Calculated properties

crystal & symmetry & case & theory & remark & result & observed \\
\hline
Zn$_{5}$S$_{2}$Se$_{2}$Te & #119 & - & DFT (LDA) & - & theoretical smallest direct gap 0.773 eV & - \\
TaW$_{2}$ & #69 & - & DFT (LDA) & - & theoretical band gap 0.00 eV & - \\
TiPtS2Se2 & - & sheet & DFT (r2SCAN) & - & mean distance to the nearest neighbour 2.408 Å; height between the outermost atoms 3.151 Å; lattice constant a 3.550 Å; lattice constant b 5.928 Å; mean distance from the Ti site to its 6 nearest neighbours 2.505 Å & - \\
CsReS$_{4}$ & #141 & - & DFT-PBE & without LO-TO splitting & highest zone-center phonon 503 cm⁻¹ & - \\
BiSbSe2 & P3m1 & - & PBE+D3(BJ) & - & density 7.219 g/cm³; mean distance to the nearest neighbour 2.894 Å; lattice constant a 4.157 Å; lattice constant c 22.54 Å; mean distance from the Se site to its first shell of neighbours 3.037 Å & - \\
Ga$_{4}$P$_{2}$AsSb & #160 & - & r²SCAN0 & - & theoretical smallest direct gap 1.011 eV & - \\
BiInO$_{3}$ & #155 & - & SevenNet-0 (machine-learned potential) & - & formation energy -1.38 eV per atom & - \\
L12 PtAu$_{3}$ & - & uniaxial strain ε = +1% along [111] & DFT (r2SCAN) & - & volume 17.0 Å³ per atom & - \\
LiHgVF6 & P-31c & - & DFT (r2SCAN) & - & largest spin moment on one atom 1.830 μB & - \\
CaCuP & #194 & under biaxial strain of -0.75% in the (0001) plane & DFT (r2SCAN) & - & volume 18.2 Å³ per atom & - \\
TiSnZrSe$_{6}$ & #8 & at the lattice parameters of TiSnPtSe$_{6}$ & PBE+D3(BJ) & - & mean distance to the nearest neighbour 2.592 Å; mean distance from the Zr site to its 6 nearest neighbours 2.657 Å & - \\
LaTe$_{2}$ & #59 & - & PBE+D3(BJ) & - & theoretical band gap 0.00 eV & - \\
Zn$_{2}$SeTe & #156 & - & hybrid DFT (HSE06) & - & theoretical band gap 1.38 eV & ZnSe0.5Te0.5 (alloy, F-43m): band gap = 2.12 eV \\
HgHfCO & #156 & - & MACE-MPA-0 (machine-learned potential) & without LO-TO splitting & highest zone-center phonon 508 cm⁻¹ & - \\
rock salt LiCl & - & - & GW (G0W0 from PBE) & - & theoretical smallest direct gap 9.052 eV & band gap = 9.4 eV \\
tetragonal ordered In$_{0.25}$Ga$_{0.25}$Al$_{0.5}$Sb & P-4m2 & - & AM05 & - & electron effective mass 0.04 electron masses & - \\
BaSrTi$_{2}$O$_{6}$ & #25 & - & DFT-PBE & - & density 5.392 g/cm³; mean distance to the nearest neighbour 2.062 Å & - \\
TbAs & #225 & uniaxial strain ε = +1% along [110] & DFT-PBEsol & - & density 8.091 g/cm³; mean distance to the nearest neighbour 2.879 Å; shortest distance from As to its first shell of neighbours 2.879 Å; longest distance from As to its first shell of neighbours 2.887 Å; mean transverse strain -0.257 % & - \\
ZrTiNb$_{2}$Si$_{4}$ & #25 & - & DFT-PBE & - & volume 16.2 Å³ per atom & - \\
δ′-NbN & - & P63/mmc starting geometry & DFT-PBEsol & - & density 8.516 g/cm³; mean distance to the nearest neighbour 2.193 Å; lattice constant a 2.958 Å; lattice constant c 5.504 Å; shortest distance from Nb to another atom 2.193 Å & a = 2.968, c = 5.535 Å (δ (NbN II), hexagonal, X-ray powder diffraction); NbN (fcc, Fm-3m): density = 8.47 g/cm³ \\
In$_{2}$PAs & #115 & [110]–[001] shear strain: +1.2% & RPBE & - & lowest optical phonon at the zone centre (negative if imaginary) 59.06 cm⁻¹ & - \\
Fe$_{2}$Mn & #139 & - & MACE-MPA-0 (machine-learned potential) & - & elastic constant C44 132.8 GPa; Poisson's ratio (Hill average) 0.218; longitudinal speed of sound in a polycrystal 4.713 km/s; transverse speed of sound in a polycrystal 2.830 km/s; elastic Debye temperature 419.7 K & - \\
double perovskite La$_{2}$MnIrO$_{6}$ & - & - & PBE+U & - & lattice constant a 5.617 Å; lattice constant b 5.852 Å; lattice constant c 9.761 Å; β of the conventional cell 124.9 ° & - \\
Sc$_{2}$BiAlO$_{6}$ & #146 & [11-20]–[0001] shear strain: +4.5% & DFT-PBE & - & theoretical band gap 2.57 eV & - \\
Li3ScF2Cl4 & I4/mmm & - & DFT-PBE & - & hole mass (harmonic mean over directions) 2.681 m_e & - \\
trigonal Te & #154 & uniaxial strain ε = -0.8% along [1-100] & DFT-PBEsol & - & volume 31.9 Å³ per atom & unstrained Te (P3121): volume = 33.99 Å³/atom (diffraction) \\
MnZrO$_{3}$ & #161 & - & DFT (r2SCAN) & not the ground state & largest spin moment on one atom 4.496 μB & - \\
Mo$_{4}$SeTe$_{7}$ & #6 & under biaxial strain of -1.5% in the (001) plane & GLLB-SC & doubtful & electron effective mass 0.47 electron masses & - \\
WZr$_{3}$Si$_{2}$Ge$_{2}$ & #6 & at the lattice parameters of WTi$_{3}$Si$_{2}$Ge$_{2}$ & rSCAN & - & density of states within about 0.2 eV of the Fermi level 0.527 states/eV per atom & - \\
HfTaN & #31 & Pmn21 chemical order, 50% hetero-pairs & DFT (r2SCAN) & - & volume 14.1 Å³ per atom & - \\
Ge$_{2}$BiSb$_{3}$Se$_{8}$ & #6 & - & DFT (LDA) & - & density of states within about 0.4 eV of the Fermi level 0.360 states/eV per atom & - \\
RbFePBr & #9 & - & DFT-PBEsol & doubtful & lattice constant a 7.323 Å; lattice constant b 11.81 Å; lattice constant c 5.238 Å; density 3.959 g/cm³; mean distance to the nearest neighbour 2.479 Å; β of the conventional cell 110.9 ° & - \\